We ran r²SCAN on tetragonal intermetallic Mn2Ir2Al (P4/mmm) and found that its ρ_calc is 12.41 g/cm^3, its formation energy ΔEcp relative to the most competing phases is 63 meV per atom, its cohesive energy of the solid is 5.46 eV/atom and its electronic DOS g(EF) is 0.39 per eV per atom.

When hexagonal Mn4AsTe3 (P-6m2) is calculated with r²SCAN, the maximum local moment m_max is 4.30 μB, the saturation magnetisation μ_0M_s is 0.00 T, the magnitude of the spin polarisation of the Fermi-level density of states is 0.0 % and the lowest energy among non-FM spin configurations, referenced to FM is -87 meV per magnetic atom.

When MnPtGa (F-43m) is calculated with r²SCAN, the enthalpy of formation is -0.55 eV/atom.

We ran r²SCAN on monoclinic ordered K0.5Na0.5Sn0.5Si0.5 (C2/c) and found that its computed minimum vertical gap between the valence and conduction bands is 1.18 eV.

When monoclinic ZnSO4·H2O (C2/c) is calculated with HSE06, the computed minimum vertical gap between the valence and conduction bands is 6.63 eV.

When rhombohedral lead copper osmium oxide Pb4Cu3OsO12 (R3) is calculated with r²SCAN, the enthalpy of formation is -0.93 eV/atom.

We ran r²SCAN on SrIr4B4 (I4/m) and found that its magnetic moment per atom is 0.00 μB/atom.

When monoclinic copper platinum sulfide Cu2Pt3S4 (P21/c) is calculated with HSE06, the computed minimum vertical gap between the valence and conduction bands is 1.05 eV.

We ran r²SCAN on triclinic rubidium iron oxide Rb4Fe10O17 (P1) and found that its ρ_calc is 4.46 g/cm^3, its formation energy ΔEcp relative to the most competing phases is 42 meV per atom and its cohesive energy of the solid is 4.86 eV/atom.

When rhombohedral lanthanum osmium iodide La2OsI2 (R-3m) is calculated with PBE, the ρ_calc is 6.29 g/cm^3, the formation energy ΔEcp relative to the most competing phases is 217 meV per atom and the cohesive energy of the solid is 4.69 eV/atom.

We ran r²SCAN on cubic YPO4 (F-43m) and found that its ρ_calc is 2.05 g/cm^3, its formation energy ΔEcp relative to the most competing phases is 261 meV per atom and its cohesive energy of the solid is 6.18 eV/atom. In experiments on YPO4 (I41/amd), the density is 4.31 g/cm³.

We ran r²SCAN on cubic intermetallic LiTiCo2 (Fm-3m) and found that its enthalpy of formation is 0.06 eV/atom.

We ran r2SCAN+rVV10 on rhombohedral lutetium tungsten nitride LuWN3 (R3c) and found that its enthalpy of formation is -1.21 eV/atom.

We ran r²SCAN on orthorhombic barium copper cadmium oxide BaCu4CdO4 (C2221) and found that its ρ_calc is 6.04 g/cm^3, its formation energy ΔEcp relative to the most competing phases is 40 meV per atom and its cohesive energy of the solid is 4.11 eV/atom.

When CaMnO3 (Pnma) is calculated with r²SCAN, the V/N is 10.2 Å^3/atom.

We ran r2SCAN+U on tetragonal francium iron fluoride FrFeF4 (P4/mmm) and found that its V/N is 17.4 Å^3/atom.

We ran HSE06 on cubic ordered CsSn0.5Ge0.5I3 (Fm-3m) and found that its computed band gap is 0.62 eV. Measurements on CsSn0.5Ge0.5I3 (alloy, R3m) find a band gap of 1.5 eV (film, optical absorption).

We ran r2SCAN+D4 on hexagonal PSCl3 (P63mc) and found that its ρ_calc is 1.86 g/cm^3 and its formation energy ΔEcp relative to the most competing phases is 17 meV per atom.

We ran r2SCAN+rVV10 on AgInTe2 (I-42d) and found that its bulk elastic modulus is 45 GPa. In the lab, AgInTe2 (I-42d) shows a bulk modulus of 34.01 GPa (powder).

We ran HSE06 on SrCrSb (P4/nmm) and found that its computed minimum vertical gap between the valence and conduction bands is 0.57 eV and its ρ_calc is 5.18 g/cm^3.

When TiMnAu (P4/nmm) is calculated with r²SCAN, the maximum local moment m_max is 3.95 μB, the saturation magnetisation μ_0M_s is 0.00 T, the magnitude of the spin polarisation of the Fermi-level density of states is 0.0 % and the lowest energy among non-FM spin configurations, referenced to FM is -275.3 meV per magnetic atom.

When orthorhombic intermetallic Y3Mg3Co4 (Cmmm) is calculated with r²SCAN, the maximum local moment m_max is 1.89 μB, the saturation magnetisation μ_0M_s is 0.37 T, the magnitude of the spin polarisation of the Fermi-level density of states is 23 % and the lowest energy among non-FM spin configurations, referenced to FM is 2 meV per magnetic atom.

We ran r²SCAN on monoclinic sodium tin sulfide Na2SnS3 (Cc) and found that its enthalpy of formation is -0.97 eV/atom.

We ran r2SCAN+U+rVV10 on triclinic Fe3NBr4 (P1) and found that its magnetic moment per atom is 0.00 μB/atom.

We ran r²SCAN on hexagonal intermetallic Hf3Ta2Ir3 (P63/mcm) and found that its magnetic moment per atom is 0.00 μB/atom.

When rhombohedral silver nickel chloride AgNiCl3 (R-3) is calculated with r²SCAN, the V/N is 20.8 Å^3/atom.

We ran r²SCAN on tetragonal rubidium manganese hydride Rb2MnH5 (P4/mmm) and found that its enthalpy of formation is -0.20 eV/atom.

We ran r2SCAN+U on cubic magnesium cobalt oxide Mg3CoO4 (Pm-3m) and found that its computed band gap is 3.29 eV.

When cubic thallium tantalum sulfide Tl3TaS4 (I-43m) is calculated with r²SCAN, the enthalpy of formation is -0.82 eV/atom.

When Lu(OH)Se·H2O (Pmm2) is calculated with r2SCAN+rVV10, the enthalpy of formation is -1.64 eV/atom.

We ran r2SCAN+U on rhombohedral cobalt aluminum oxide CoAlO3 (R32) (NSP calculation) and found that its G-modulus is 169 GPa and its E-modulus is 418 GPa.

We ran r²SCAN on orthorhombic CuN2I (Pmn21) and found that its enthalpy of formation is -0.10 eV/atom.